NaMgB13C (Ima2) | r²SCAN+rVV10 | modulus of rigidity (G) 203 GPa | modulus of elasticity 447 GPa
Hf$_{6}$ScPb$_{2}$N$_{6}$(0001) slab (P$\bar{3}$m1) | r2SCAN | surface energy γ 0.1 J/m^2
NaLiTeS3 (P2_1/c, #14) | HSE06 | computed VBM–CBM gap 2.3 eV
Ni3Sn (P63/mmc) | r2SCAN | modulus of rigidity (G) 75 GPa | modulus of elasticity 199 GPa
Ir$_{2}$Th (Fd$\bar{3}$m) | r2SCAN | ΔH$_{f}$ -0.9 eV per atom; vs expt.: formation enthalpy = -234 kJ/mol, or -0.808 eV per atom (give or take 0.035, by high-temperature direct synthesis calorimetry)
Gd$_{16}$O$_{25}$ (R3) | r2SCAN | volume 15 Å³ per atom
V$_{2}$MgO$_{4}$ (I4$_{1}$/a) | r²SCAN+U | ρ 4.22 g cm⁻³ | energy relative to the most stable decomposition products -33 meV per atom; vs expt.: V2MgO4 (spinel, Fd-3m): density = 4.246 g/cm³ (X-ray density)
Bi$_{2}$PbO$_{4}$ (C2) | optB86b-vdW | computed VBM–CBM gap 1.6 eV
Al$_{7}$Au$_{3}$Ca(01$\bar{1}$2) slab (R$\bar{3}$c) | r2SCAN | surface energy γ 1.2 J/m^2
weberite-type Ca$_{2}$Sb$_{2}$O$_{7}$ | r2SCAN | volume 13 Å³ per atom; vs expt.: Ca2Sb2O7 (Fd-3m): volume = 12.27 Å³/atom (diffraction)
VS$_{3}$ (P2$_{1}$/m) | HSE06 | computed VBM–CBM gap 1.5 eV
SrIrIn4 (Pmma), (012) surface | r2SCAN | work function φ 3.8 eV
pyrite-type OsTe$_{2}$ | HSE06 | computed VBM–CBM gap 0.4 eV
Ta6Ga2Ge9As (C2), (110) surface | r2SCAN | surface energy γ 1.6 J/m^2
Ba2Sc8Mg3Ir5 (I4/mmm) | r2SCAN | B$_{0}$ 26 GPa
Pb15Zr16O45(TeO3) (C2), (010) surface | r2SCAN | surface energy γ 1.0 J/m^2
AlTe$_{2}$(10$\bar{1}$1) slab (P$\bar{3}$m1) | rev-vdW-DF2 (remark: perhaps lowered by a distortion) | surface energy γ 0.2 J/m^2
BaCa (P4/mmm) | r2SCAN | ρ 2.72 g cm⁻³ | cohesive energy of the solid 2.02 eV per atom | density of states at the Fermi level 0.919 per eV per atom
δ-SnAu | r²SCAN+rVV10 | modulus of rigidity (G) 24 GPa | modulus of elasticity 67 GPa; vs expt.: Young's modulus = 87 GPa (δ, bulk specimen, nanoindentation)
RuMg$_{2}$Ca$_{3}$O$_{3}$ (P4/nmm) | r²SCAN+rVV10 | specific surface energy of the easiest face in its most favourable termination 0.84 J/m^2 | work function of the most stable termination of the lowest-energy surface 3.27 eV
Al$_{4}$GdNd$_{3}$O$_{12}$ (Pm) | HSE06, on the structure from r²SCAN | electronic contribution to the dielectric constant 4.03
Cu$_{6}$GdLa$_{17}$O$_{36}$ (C2/m) | r²SCAN+U | volume 15 Å³ per atom
Al$_{2}$Sr$_{3}$Li$_{2}$ON$_{4}$(32$\bar{1}$) slab (P2$_{1}$/c) | r2SCAN | surface energy γ 0.8 J/m^2
Pb8Fe2O11 (P4/nnc) | r2SCAN | modulus of rigidity (G) 15 GPa | modulus of elasticity 39 GPa
ZnTl$_{2}$GeTe$_{4}$ (I$\bar{4}$2m) | HSE06 | computed minimum direct band gap 0.72 eV | computed E$_{g}$ (with SOC) 0.56 eV
RuMg$_{7}$K$_{8}$F$_{24}$ (Pm$\bar{3}$m) | the study of doping limits (r²SCAN+rVV10, against HSE06's band edges) | n-type doping limit (E$_{CBM}$ − E$_{F}$) 3.79 eV
LiCu3BeSi2SeS6 (Cc), (111) surface | r2SCAN (remark: may be polar) | surface energy γ 0.5 J/m^2
ordered AlSb$_{0.375}$As$_{0.625}$ (P$\bar{4}$2m), V$_{Al}^{0}$ center | r²SCAN+rVV10 | total magnetic moment change ΔM upon vacancy formation 0.00 μB
Cu$_{2}$Cs$_{3}$Cl$_{5}$ (Pnma) | DD-r²SCANH with spin-orbit coupling | computed VBM–CBM gap 6.1 eV
CuNi$_{5}$Nb$_{2}$(201) slab (Pm), spin-unpolarized | r2SCAN | surface energy γ 2.4 J/m^2
AlTiAg$_{2}$ (P2/m) | r2SCAN | modulus of rigidity (G) 44 GPa | modulus of elasticity 116 GPa
InTaRu$_{2}$(331) slab (Fm$\bar{3}$m) | r²SCAN+rVV10 | surface energy γ 3.0 J/m^2